## Ti4AlN5 (R-3m)
SevenNet-l3i5 (machine-learned potential) results
second-order elastic constant C$_{44}$: 140.5 GPa
VRH Poisson's ratio: 0.285
longitudinal acoustic velocity (polycrystalline average): 9.688 km s⁻¹
isotropic aggregate V$_S$: 5.310 km s⁻¹
Debye temperature Θ$_D$ from the average sound velocity: 833.0 K

## SnGe (C2/m, monoclinic), (001)-plane biaxial strain: +1.5%
DFT-PBEsol results
remark: without LO-TO splitting
highest Γ-point phonon frequency: 159 1/cm

## bcc Fe (Im-3m), -2.4% uniaxial strain along [001]
EAM (force field) results
elastic strain energy: 2.731 meV per atom
uniaxial stress σ (positive in tension): -3.013 GPa

## rock-salt ScN (Fm$\bar{3}$m, cubic)
DFT (LDA) results
bulk modulus B: 229 GPa
measured: bulk modulus 221 GPa (powder, synchrotron XRD in a diamond anvil cell to 53.9 GPa)

## Ge$_2$SbScTe$_5$ (P3m1, trigonal), +3.6% biaxial (0001) strain at constant perpendicular cell length
rVV10 results
elastic strain energy: 21.71 meV per atom
mean biaxial stress (tension positive): 3.121 GPa

## SiO$_2$ (P6$_2$22, hexagonal), -1% uniaxial deformation along [0001]
rigid-ion Morse (force field) results
atomic volume: 14 Å3/atom
measured: unstrained SiO2 (P6222): volume 13.23 Å³/atom (diffraction)

## TiSi (Fm$\bar{3}$m, cubic)
DFT (r2SCAN) results
atomic volume: 16 Å3/atom

## Sn$_3$Ge$_5$Se$_7$Te (Pm, monoclinic)
MS2 results
electron effective mass: 0.22 m₀

## InGa$_3$Te$_2$Se$_2$ (P3m1, trigonal)
PET-OMat-S+D3(BJ) (machine-learned potential) results
Hill shear modulus: 16.02 GPa
E$_{Hill}$: 39.69 GPa
second-order elastic constant C$_{11}$: 71.04 GPa
second-order elastic constant C$_{12}$: 22.39 GPa
second-order elastic constant C$_{13}$: 11.78 GPa
second-order elastic constant C$_{33}$: 25.66 GPa

## Ba8Bi4OH2 (I4/mmm)
DFT-PBEsol results
atomic volume: 34 Å3/atom

## SnCdO$_2$ (I4mm, tetragonal)
MACE-MPA-0 (machine-learned potential) results
atomic volume: 19 Å3/atom

## WC-type VN
DFT-PBE results
second-order elastic constant C$_{33}$: 892.0 GPa
second-order elastic constant C$_{44}$: 267.9 GPa
VRH Poisson's ratio: 0.190
longitudinal acoustic velocity (polycrystalline average): 10.41 km s⁻¹
isotropic aggregate V$_S$: 6.439 km s⁻¹
Debye temperature Θ$_D$ from the average sound velocity: 1032 K
measured: VN (B1, Fm-3m): Debye temperature 420 K (calorimetric, computed per mole of metal atoms, not per mole of all atoms, low-temperature specific heat); VN (Fm-3m): Poisson's ratio 0.256 (film, VRH average of measured elastic constants)

## SnSi$_3$C$_4$ (P$\bar{4}$3m, cubic), -2.4% uniaxial deformation along [111]
DFT-PBEsol results
remark: without LO-TO splitting
highest Γ-point phonon frequency: 802 1/cm

## NbF$_5$ (I4/m, tetragonal)
DFT (LDA) results
calculated E$_{gap}$: 4.4 eV

## LuNbC$_2$ (R$\bar{3}$m, rhombohedral), using the ScNbC$_2$ cell parameters
LDA (VWN) results
total density of states (TDOS) at E$_F$: 0.155 states/eV per atom
Fermi velocity averaged over the Fermi surface: 5.511 10⁵ m/s

## AgNiPdSn (P3m1, trigonal)
revPBE results
remark: doubtful
electronic density of states near the Fermi level (within about 0.2 eV): 0.683 states/eV per atom